Computed values

## Mn4 Nb1 Ti1 (space group P-3m1)
SevenNet-0 (machine-learned potential) results
ΔEf: -0.27 eV atom⁻¹

## Ta2 W7 (space group P-3m1), in the V2W7 lattice
r²SCAN results
electronic DOS in a window of about ±0.2 eV centered on the Fermi energy: 0.313 states/eV per atom

## ZrTi6C2N5 (space group Cm), -2% uniaxial strain along [010]
SOGGA results
electronic DOS in a window of about ±0.4 eV centered on the Fermi energy: 0.336 states/eV per atom

## Co3 Hf1 Ta2 Zn6 (space group Cmm2)
PET-OMat-S (machine-learned potential) results
incompressibility: 121 GPa

## Al5 Rh1 Zr1 (space group P4/mmm)
rSCAN results
ΔEf: -0.69 eV atom⁻¹

## cubic BaFeO3 (space group Pm-3m), +2.4% uniaxial strain along [001]
HSE results
magnetization M: 0.80 Bohr magnetons per atom
lab value: unstrained BaFeO3 (cubic perovskite, Pm-3m): saturation moment per atom 0.7 μB (powder, in a saturating field, magnetisation)

## Cr1 Pd1 Se4 (space group P2/m)
vdW-DF-cx results
volume: 20.0 Å3/atom

## Gd3Pt2AuIn3 (space group P-62m)
GGA-PBEsol results
volume: 21.8 Å3/atom